At the GGA-PBEsol level, Na2MgZnF6 [R3] shows a heat of formation of -2.81 eV/atom.

According to r²SCAN, Ba2PbGe2O7 [I4/mmm] (at 10 GPa) has an average electron effective mass of 0.52 m_e.

Measurements on HgI (I4/mmm) find a band gap of 2.37 eV (at 300 K, by optical absorption, on a single crystal). At the GW (G₀W₀@r2SCAN) level, HgI [I4/mmm] (at 2 GPa) shows a calculated band gap Eg of 2.15 eV.

According to r2SCAN+rVV10, SnInAu [R3m] has a DOS within ~0.2 eV of EF of 0.427 states/eV per atom.

According to rev-vdW-DF2, SbPSe4 [P-1] has a mean atomic volume of 26.9 A^3/atom.

At the PET-OMat-S (machine-learned potential) level, a freestanding sheet of PbI2 (-1% biaxial strain in its plane) shows a strain energy of 0.713 meV per atom and an avg. in-plane σ2D (tension > 0) of -0.185 N/m.

According to GGA-PBEsol, MnBa2Se4 [Fmmm] (-3% uniaxial strain along [100]) (remark: not the ground state; doubtful: the average over energy may be far from the value at the Fermi level itself, and can even change the other way) has a DOS within ~0.4 eV of EF of 0.560 states/eV per atom.

According to Stillinger-Weber (force field), HgZn5S5Se [P3m1] has a stiffness matrix element C44 of 24.52 GPa, a Hill-averaged Poisson ratio of 0.350, a vL (polycrystal) of 4.875 km s⁻¹, a vt (polycrystal) of 2.342 km s⁻¹ and a ΘD (elastic) of 283.3 K.